At the an independent-particle absorption spectrum (r2SCAN+rVV10, shifted to HSE06's gap) level, Sb₂SiS₄F₄ (space group C2, No. 5) shows a Δn at 589 nm of 0.857, a refractive index at a wavelength of 589 nm of 2.60 and a computed blueshift of the optical absorption onset from the electronic band gap of 0.81 eV.

According to r²SCAN, double perovskite Ba2ScTaO6 (space group Fm-3m) has a conduction-band effective mass of 0.66 m_e.

In the lab, Ag2HgI4 (I-4) shows a volume of 36.01 Å³/atom (diffraction). According to r2SCAN+D4, Ag2HgI4 (space group I-4) has a V/N of 37.0 Å3/atom.

At the GGA-PBEsol level, LiNi₂Al₃ (space group P3̄m1, No. 164) shows a resistivity ρ at 300 K of 8.3 uOhm cm.

At the HSE level, BaPoO₃ (space group P4/mbm, No. 127) shows a heat of formation of -1.75 eV per atom.

According to r2SCAN+rVV10, Ba₃WO₅Cl₂ (space group Imm2, No. 44) has a static dielectric constant ε0 of 11.9.

At the r²SCAN level, Nb₄MoTe₄ (space group I4/m, No. 87) shows a density of 7.56 g cm⁻³, an energy relative to competing phases of 11 meV atom⁻¹ and a cohesive energy of 4.95 eV per atom.

At the r²SCAN level, Ba₂PbZrO₆ (space group R32, No. 155) shows a high-frequency dielectric constant of 4.99, a lowest optical phonon frequency at Γ of 28 1/cm, a highest zone-centre vibrational frequency including the LO shift of 760 1/cm and a mean infrared-active phonon frequency of 139 1/cm.

According to at 0 K, r2SCAN+rVV10, Cd(OH)Br (space group P63mc) has a largest linear electro-optic coefficient at constant strain of 7.91 pm/V, a maximum n³r (clamped) of 56.1 pm/V and a constant-strain n³r normalised by the permittivity along the field for the most favourable direction of 8.11 pm/V.

According to r2SCAN+rVV10, Ta5SnAs4 (space group I41) has a magnetization M of 0.00 Bohr magnetons per atom.

According to a calculation of effective masses (r2SCAN on HSE06's structure, without spin-orbit coupling), YTiSbO₆ (space group P312, No. 149) has an effective hole mass mh* along the direction of smallest mass of 2.42 m_e, a mh* along the heaviest direction of 9.71 m_e, a separation ΔE between the top valence band and the next lower band at the hole band edge of 0.31 eV, a smallest vertical gap to the next band up among states near the conduction band edge of 0.58 eV, a closest approach in energy of the top valence band to the next lower band around the VBM of 0.00 eV and an energy of the lowest opposite-spin conduction state above the conduction band minimum of 0.00 eV.

According to r²SCAN, K₂LiVO₄ (space group C2/m, No. 12) has a computed electronic band gap of 4.39 eV.